DFT results

compound & symmetry & system & functional & remark & result & experiment \\
\hline
LuSI & Pmmn & - & r²SCAN+D4 & - & frequency of the lowest Γ-point optical mode 43 cm^-1; ω$_{max}$(Γ) with LO–TO splitting 337 cm^-1 & - \\
KNa$_2$Cu$_3$Sb$_2$ & R-3m, #166 & temperature: 300, doping: 20 & scattering in proportion to the density of states in r²SCAN & - & thermopower at 300 K for electron doping of 10²⁰ cm⁻³ in the DOS scattering model -33 μV/K; S (p = 10²⁰ cm⁻³, T = 300 K, τ⁻¹ ∝ DOS) 75 μV/K & - \\
LiCaCuZn$_3$ & P-6m2, #187 & - & r²SCAN & - & theoretical energy band gap 0.00 eV & - \\
L12 YPd$_3$ & - & - & r²SCAN & - & volume per atom 17.2 A^3/atom & volume = 16.83 Å³/atom (diffraction) \\
Sc$_3$CdN & Pm-3m, #221 & - & r²SCAN+rVV10 & - & ΔH$_f$ -1.15 eV atom⁻¹ & - \\
cubic Cs$_2$SnBr$_6$ & - & - & r²SCAN+rVV10 & - & ΔH$_f$ -1.46 eV atom⁻¹ & - \\
RbCu$_2$S$_2$ & I4/mmm, #139 & - & r²SCAN & - & mass density 4.53 g/cm^3; decomposition energy (negative if stable) -17 meV/atom; density of states at the Fermi level 0.60 per eV per atom & - \\
Ag$_2$S & Cmcm, #63 & - & r²SCAN+rVV10 & - & highest hole effective mass in any crystal direction 2.771 m0; vertical energy spacing from the valence band edge to the next band below 0.67 eV; limited electron density-of-states effective mass 0.43 m0 & Ag2S (α, monoclinic, P21/c): hole mass = 7.8 m_e (density-of-states) \\
Tl4OF2 & C2/m & - & r²SCAN+rVV10 & - & magnetization M 0.00 μB/atom & - \\
Ba2SrCrN3 & P21/m & - & r²SCAN+rVV10 & - & magnetization M 0.00 μB/atom & - \\
Na2PtTe2 & Cmc21 & gap: own, wavelength: 2000, thickness: 500 & r²SCAN with independent particles and r²SCAN's gap, where absorption reaches 1 per μm & by direct transitions alone, 0.57 eV above the indirect gap & photon energy at α = 1 × 10⁴ cm⁻¹ 1.53 eV & - \\
scheelite-type NaTcO4 & I41/a & - & r²SCAN & - & r2SCAN high-frequency relative permittivity 3.05 & - \\